Simulation summary

[PBE] SnGeO4 (space group Cmmm): lowest optical phonon at the zone centre (negative if imaginary) = 103.8 cm⁻¹
[PET-OMAD-S (machine-learned potential)] ordered AlAs₀.₅Sb₀.₅ (space group P4/mmm), at a pressure of 4 GPa: lowest optical phonon at the zone centre (negative if imaginary) = -81.30 cm⁻¹
[MACE-MPA-0 (machine-learned potential)] YSc₂Al₂P₅ (space group R3m): lowest optical phonon at the zone centre (negative if imaginary) = 58.92 cm⁻¹
[GFN1-xTB (tight binding)] Ge₅Si (space group P3m1): lowest optical phonon at the zone centre (negative if imaginary) = 48.44 cm⁻¹
[PBEsol] AuAgHg₂ (space group Fm-3m): lowest optical phonon at the zone centre (negative if imaginary) = 79.16 cm⁻¹
[PET-OMat-S (machine-learned potential)] LaPtSb (space group F-43m), on the lattice of HoPtSb: lowest optical phonon at the zone centre (negative if imaginary) = 122.7 cm⁻¹
[revPBE+D3(BJ)] Li₃As (space group Fm-3m): lowest optical phonon at the zone centre (negative if imaginary) = 241.1 cm⁻¹
[GFN1-xTB (tight binding)] Si3C5 (space group P-43m), -1.5% biaxial strain in the (001) plane: lowest optical phonon at the zone centre (negative if imaginary) = 352.2 cm⁻¹
[PBE] TaIrCo₂ (space group P4/mmm): lowest optical phonon at the zone centre (negative if imaginary) = 122.9 cm⁻¹
[PET-OMAD-S (machine-learned potential)] HgIn (space group R-3m), (0001) biaxial strain, ε = -1.2%: lowest optical phonon at the zone centre (negative if imaginary) = 73.01 cm⁻¹
[PBE] In2GaAl3N6 (space group P3m1), at 5 GPa: lowest optical phonon at the zone centre (negative if imaginary) = 55.64 cm⁻¹
[PET-OMat-S (machine-learned potential)] Sr₃Mg₃N₄ (space group P2/m): lowest optical phonon at the zone centre (negative if imaginary) = 53.63 cm⁻¹
[LDA] ZnAl₂ (space group P-3m1): lowest optical phonon at the zone centre (negative if imaginary) = 91.77 cm⁻¹
[SevenNet-l3i5 (machine-learned potential)] La₂YAlO₆ (space group R-3): lowest optical phonon at the zone centre (negative if imaginary) = 87.01 cm⁻¹
[PET-OMAD-S (machine-learned potential)] InAl₂BP₄ (space group P3m1): lowest optical phonon at the zone centre (negative if imaginary) = 49.34 cm⁻¹
[LDA] HfZrSi2O8 (space group I-4m2), -3% biaxial strain in the (001) plane: lowest optical phonon at the zone centre (negative if imaginary) = 64.64 cm⁻¹
[PBEsol] ordered Sn₀.₅Si₀.₅O₂ (space group P2₁/c), at a pressure of 2 GPa: lowest optical phonon at the zone centre (negative if imaginary) = 137.7 cm⁻¹, mean electronic relative permittivity = 4.042, long-wavelength refractive index (mean over directions) = 2.010
[LDA] ordered CdS₀.₅Te₀.₅ (space group P3m1): lowest optical phonon at the zone centre (negative if imaginary) = 31.10 cm⁻¹
[rVV10] Rb₂CaH₄ (space group I4/mmm), (110) biaxial strain, ε = -3%: lowest optical phonon at the zone centre (negative if imaginary) = 58.26 cm⁻¹
[PBE] In₂AlNAs₂ (space group Imm2): lowest optical phonon at the zone centre (negative if imaginary) = 44.65 cm⁻¹
[PBEsol] hexagonal La₂O₃ (space group P-3m1), (10-10) biaxial strain, ε = -0.75%: lowest optical phonon at the zone centre (negative if imaginary) = 105.0 cm⁻¹, mean electronic relative permittivity = 4.888, long-wavelength refractive index (mean over directions) = 2.211; vs expt.: unstrained La2O3 (P-3m1): electronic permittivity = 4 (from refractive index squared), refractive index = 2
[PBE] Mg₂GeO₄ (space group P-3m1), (0001) biaxial strain, ε = -1%: lowest optical phonon at the zone centre (negative if imaginary) = 118.2 cm⁻¹, mean electronic relative permittivity = 3.154, long-wavelength refractive index (mean over directions) = 1.776, birefringence (extraordinary less ordinary index) = 0.076; vs expt.: unstrained Mg2GeO4 (Fd-3m): refractive index = 1.769 (powder, at 589 nm, grain immersion in white light)
[GFN1-xTB (tight binding)] ordered InP₀.₂₅As₀.₇₅ (space group I-42m): lowest optical phonon at the zone centre (negative if imaginary) = 18.68 cm⁻¹
[PBEsol] InAl₂AsSb₂ (space group Cm): lowest optical phonon at the zone centre (negative if imaginary) = 48.32 cm⁻¹